Computed values

Crystal	Symmetry	System	Theory	Result	experiment
N2V2WZr	P4mm	-	r2SCAN	volume 12 Å³ per atom	-
Ga2Ru3Ta3	R3m	-	optB88-vdW	density of states within about 0.2 eV of the Fermi level 0.666 states/eV per atom	-
Ru7Ti2	Fmmm	uniaxial [001] strain of +1%	CHGNet 0.3.0 (machine-learned potential)	volume 15 Å³ per atom	-
cassiterite (O2Sn)	-	(100)-plane biaxial strain: -0.75%	HSE06	mean electron mass 0.23 electron masses	unstrained O2Sn (P42/mnm): electron mass 0.3 m_e (density-of-states)
BO2SeY	Cmc2_1	uniaxial [010] strain of +2.4%	HSE06	lattice constant a 5.598 Å; lattice constant b 16.96 Å; lattice constant c 4.158 Å; density 3.545 g/cm³; mean distance to the nearest neighbour 1.826 Å; shortest distance from O to its first shell of neighbours 1.323 Å	BO2SeY (Cmc21): a = 5.662, b = 16.586 Å (on the paper's own axes)
Fe2MnNi4	Imm2	-	HISS	theoretical band gap 0.0 eV	-
Ba3Sn4Zn2	C2/m	(001)-plane biaxial strain: -1%	PBEsol	density of states within about 0.2 eV of the Fermi level 0.298 states/eV per atom; energy relative to the unstrained cell 1.934 meV/atom; mean in-plane stress, positive in tension -0.994 GPa	-
AgNbSb3Ta	I2_12_12_1	in the CuTaNbSb3 lattice	PBEsol	density of states within about 0.4 eV of the Fermi level 0.511 states/eV per atom	-